Computed values

## Hf6TeSe3 (Amm2)
r²SCAN+D3(BJ) results
volume: 22 Å³ per atom

## Ca2 Ge1 Se4 Sn1 (P2/m, #10), (001) in-plane biaxial strain of -0.75%
PBEsol results
volume: 25 Å³ per atom

## Hf4 N4 Sc1 (I4/m, #87)
optB88-vdW results
density of states within about 0.2 eV of the Fermi level: 0.352 states/eV per atom

## zirconium orthogermanate (Cmmm, #65), at 2 GPa
HSE06 results
longest distance from Ge to its first shell of neighbours: 1.950 Å
change in volume: -0.846 %

## Ge2 S1 Se2 Te1 (Cm, #8)
BEEF-vdW results
remark: doubtful: it relaxed to a cell whose proportions differ from the given one's by over 8%
electron effective mass: 0.77 electron masses

## Mg1 S2 (Pa-3, #205), +2% biaxial strain parallel to (001), zero out-of-plane strain
evGW@r²SCAN results
computed smallest direct gap: 4.883 eV

## Be1 Te5 Zn4 (R3m, #160)
PET-OMAD-S (machine-learned potential) results
shear modulus (Hill average): 24.60 GPa
Young's modulus (Hill average): 63.47 GPa
elastic constant C11: 87.79 GPa
elastic constant C12: 33.20 GPa
elastic constant C13: 28.69 GPa
elastic constant C33: 97.27 GPa

## Cu1 Ni2 Sn1 (I4/mmm, #139)
PBEsol results
lowest optical phonon at the zone centre (negative if imaginary): 148.3 cm⁻¹

## wurtzite GaP (P63mc), +0.5% biaxial strain in the (11-20) plane
PBEsol results
remark: without LO-TO splitting
highest zone-center phonon: 362 cm⁻¹
measured: unstrained GaP (zinc blende, F-43m): highest zone-centre phonon 367 cm⁻¹ (Raman spectroscopy)

## K2LiAgThO4 (Cm)
PBEsol results
computed band gap: 2.6 eV

## Ga1 S5 Sr1 Ta1 (C2/c, #15)
HSE06 results
computed smallest direct gap: 0.860 eV
hole mass (harmonic mean over directions): 0.316 m_e

## Li1 Na5 O6 (R32, #155)
r²SCAN+D3(BJ)-ATM results
volume: 12 Å³ per atom